We ran HSE06@PBE on TaNbO$_{5}$ (I4mm, #107) and found that its theoretical lowest direct bandgap is 3.145 eV.
When Pb$_{2}$HfTiO$_{6}$ (P4/mmm, #123) (at 5 GPa) is calculated with PBE, the theoretical lowest direct bandgap is 1.633 eV.
When B20 osmium monosilicide (-1% equibiaxial strain in (111)) is calculated with B3LYP, the theoretical lowest direct bandgap is 1.548 eV. In experiments on unstrained OsSi (cubic, P213), the band gap is 0.34 eV.
We ran PBEsol on rhombohedral germanium selenide and found that its theoretical lowest direct bandgap is 0.389 eV. As measured, GeSe (Pnma) has a smallest direct gap of 1.15 eV (single crystal, room-temperature absorption).
When MnZrO$_{3}$ (R-3, #148) is calculated with MS2, the theoretical lowest direct bandgap is 2.678 eV.
When ordered Hf$_{0.75}$Ti$_{0.25}$O$_{2}$ (Cmmm, #65) is calculated with LDA, the theoretical lowest direct bandgap is 1.713 eV.
When Hf$_{3}$N$_{2}$O$_{3}$ (Cmcm, #63) (uniaxial [001] strain of +2.25%) is calculated with HSE06@PBE, the theoretical lowest direct bandgap is 4.813 eV.
We ran PBEsol on Na$_{3}$AsSe$_{3}$ (P2$_{1}$3, #198) (+2.4% equibiaxial strain in (001)) and found that its theoretical lowest direct bandgap is 1.959 eV.
We ran r2SCANh on AlGaO3 (R3c) and found that its theoretical lowest direct bandgap is 5.717 eV. In experiments on AlGaO3 (alloy, R-3c), the band gap is 6.45 eV (film, XPS energy-loss onset).
When Sc$_{2}$In$_{2}$AlBN$_{6}$ (Cm, #8) is calculated with HSE06, the theoretical lowest direct bandgap is 2.472 eV.
When InGaO$_{3}$ (R-3, #148) (+1.2% equibiaxial strain in (0001)) is calculated with PBEsol, the theoretical lowest direct bandgap is 1.776 eV. Measurements on unstrained InGaO3 (β-Ga2O3 type, C2/m) find a band gap of 3.3 eV (approximate).
We ran HSE06 on tetragonal barium titanate (P4mm, #99) and found that its theoretical lowest direct bandgap is 3.612 eV. As measured, BaTiO3 (P4mm) has a smallest direct gap of 3.13 eV (tetragonal, single crystal, 298 K, from k^2 extrapolation, optical absorption edge).